According to vdW-DF-cx, Ba2SrPbTe2S2 (P2/m) (remark: doubtful) has an electron effective mass of 0.28 m_0. According to r²SCAN, CdHg3Tl4Cl4 (I-42m) has a N(E) within ~0.4 eV of E$_{F}$ of 0.083 states/eV per atom, a highest phonon frequency at q = 0 for the cell used in the calculation of 109.3 cm-1 and a ΔE$_{mix}$ vs. P4/nmm HgTlCl and P4/nmm CdTlCl of 1.002 meV atom⁻¹. According to r²SCAN, Hf$_{3}$TiC$_{2}$N$_{2}$ (Pmm2) has an electron-phonon mass enhancement parameter λ of 0.371 and an electronic mean free path ℓ at 300 K of 9.376 nm. At the r²SCAN level, MoAs (P4/nmm) (on the lattice of MoSi) shows a product of resistivity and electron mean free path in the ab plane of 7.902 10⁻¹⁶ Ω m² and a bulk resistivity × MFP, c direction of 12.43 10⁻¹⁶ Ω m². At the GGA-PBEsol level, K$_{2}$SO$_{3}$ (potassium sulphite) (P$\bar{3}$m1) shows an average volume per atom of 18 Å³/atom. At the HSEsol+SOC level, Y$_{4}$HfZrN$_{6}$ (C2/m) (-3.6% biaxial strain parallel to (001)) shows a N(E) within ~0.4 eV of E$_{F}$ of 0.152 states/eV per atom, an E$_{strain}$ of 53.36 meV atom⁻¹ and an average in-plane normal stress (+ tensile, − compressive) of -19.05 GPa. According to PET-OMAD-S (machine-learned potential), PdAuZn (I4mm) has an average volume per atom of 15 Å³/atom. According to HSE, SrTi$_{2}$N$_{3}$ (Immm) has a calculated bandgap energy of 0.0 eV. According to optB86b-vdW, MAX-phase Ti$_{2}$AlN (-1% biaxial strain parallel to (0001)) has an average volume per atom of 13 Å³/atom. According to GGA-PBEsol, MgLu$_{2}$HfO$_{6}$ (R$\bar{3}$) has a K$_{0}$ of 116 GPa. According to evGW@r2SCAN, rhombohedral indium monoselenide (under +3.38% shear between [1$\bar{1}$00] and [11$\bar{2}$0]) has a calculated smallest direct gap of 1.525 eV. In the lab, unstrained InSe (rhombohedral, R3m) shows a smallest direct gap of 1.35 eV. According to GGA-PBEsol, CrAg3S4 (P-43m) has an E$_{form}$ of -0.2 eV per atom. At the r²SCAN level, Ba$_{2}$PdH$_{4}$ (I4/mmm) shows an electron effective mass of 0.65 m_0. According to GGA-PBEsol, Rb$_{2}$LiAlF$_{6}$ (P$\bar{3}$m1) has an average volume per atom of 15 Å³/atom. At the AM05 level, NbCoSi (P$\bar{6}$2m) shows an E$_{form}$ of -0.7 eV per atom. According to HSE, Mg$_{5}$ZnO$_{6}$ (P$\bar{6}$m2) (+2% biaxial (11$\bar{2}$0) strain at constant perpendicular cell length) has a calculated smallest direct gap of 4.353 eV. At the r2SCAN+SOC level, Co$_{2}$FeSi (Fm$\bar{3}$m) (-1.2% uniaxial strain parallel to [001]) shows a calculated bandgap energy of 0.0 eV. At the GGA-PBEsol level, Si$_{3}$GeSn$_{2}$ (I$\bar{4}$m2) (+3% biaxial strain parallel to (001)) shows an average volume per atom of 26 Å³/atom. At the PBE0 level, In$_{2}$SbBi (P$\bar{4}$m2) (remark: doubtful: the run may have ended in a false, metastable or unconverged electronic or spin state) shows a calculated bandgap energy of 0.0 eV. According to SCAN0, Pb$_{2}$Zn$_{4}$S$_{5}$Se (R3m) (in the Hg$_{2}$Zn$_{4}$S$_{5}$Se lattice) has a calculated bandgap energy of 2.3 eV. At the r²SCAN level, SnSiO4 (Cmmm) (+1% uniaxial strain along [001]) shows an E$_{strain}$ of 1.214 meV atom⁻¹ and an axial stress under uniaxial loading (tensile positive) of 3.899 GPa. According to PET-OMat-S (machine-learned potential), Cu$_{2}$AlGaTe$_{4}$ (I$\bar{4}$) has an average volume per atom of 28 Å³/atom. At the PBEsol0+SOC level, In$_{3}$Al$_{2}$AsSb$_{4}$ (R3m) shows a calculated bandgap energy of 0.7 eV. According to PET-OMat-S (machine-learned potential), PdAuIn$_{2}$ (P$\bar{3}$m1) (+1.5% biaxial strain parallel to (0001)) has a lowest zone-center optical phonon frequency (negative if imaginary) of 72.71 cm-1. At the GGA-PBEsol level, Ru4NiPdAl4 (Amm2) (-1.5% uniaxial strain along [001]) shows an average volume per atom of 13 Å³/atom. According to optB88-vdW, beta-tin (I4$_{1}$/amd) (+3% uniaxial strain parallel to [110]) has an average volume per atom of 29 Å³/atom. Experiment gives unstrained Sn (I41/amd) a volume of 27.06 Å³/atom (298 K, diffraction). At the r²SCAN level, SrAuCuSi2 (I-4m2) (+1.6% uniaxial strain along [001], other dimensions held) shows a mean nearest-neighbour distance of 2.641 Å, a minimum first-shell distance around Sr of 3.265 Å and a largest Sr–ligand distance in the first coordination shell of 3.346 Å. At the GGA-PBEsol level, Sr$_{2}$LiSi (Amm2) shows a K$_{0}$ of 26 GPa. According to r²SCAN, Sn$_{6}$SiO$_{8}$ (F$\bar{4}$3m) (under +1.12% shear between [110] and [001]) has a lowest zone-center optical phonon frequency (negative if imaginary) of -47.22 cm-1 and an average ε$_{∞}$ of 4.931. At the SevenNet-l3i5 (machine-learned potential) level, Sb$_{3}$GaS$_{3}$Se$_{3}$ (R3) (in the In$_{3}$GaS$_{3}$Se$_{3}$ lattice) shows a lowest zone-center optical phonon frequency (negative if imaginary) of 32.98 cm-1. At the HSE level, A15 V$_{3}$Sn (-0.5% uniaxial strain parallel to [110]) shows a lowest zone-center optical phonon frequency (negative if imaginary) of 89.10 cm-1. According to r²SCAN, BaRhZn$_{2}$ (R$\bar{3}$m) (remark: doubtful) has a Fermi-surface average of v$_{F}$ of 4.082 10⁵ m/s.